DFT results

* SrGa₂O₄ (P2₁/c, monoclinic): r²SCAN+D3 formation energy -2.49 eV/atom
* Cr₂O₃ (R3̄c, rhombohedral): revPBE (remark: without LO-TO splitting) highest-frequency Γ mode without LO–TO splitting 599 cm-1
* matlockite-type SrClF (P4/nmm, tetragonal): DFT-PBE bulk elastic modulus 47 GPa; vs lab value: bulk modulus 61 GPa
* NbSe3 (P21/m): r²SCANh formation energy -0.80 eV/atom
* TbMnO₃ (Pnma, orthorhombic): PBEsol+U, on the crystal relaxed again in that, with a U of 3.9 eV on Mn NAC-corrected ω_max at Γ 671 cm-1
* LiBaF₃ (Pm3̄m, cubic): BLYP low-frequency dielectric constant 21.1; vs lab value: static permittivity 11.71 (cubic)
* CsGdZnTe₃ (Cmcm, orthorhombic): BEEF-vdW calculated E_gap 0.81 eV; vs lab value: band gap 2.13 eV (single crystal, single-crystal optical absorption)
* scheelite-type CaMoO₄ (I4₁/a, tetragonal): MS2 C33 126 GPa, C44 34.9 GPa, C66 43.6 GPa; vs lab value: C33 126.5 GPa (single crystal), C44 36.74 GPa (tetragonal, single crystal, 298 K), C66 45.1 GPa (tetragonal, single crystal, 298 K)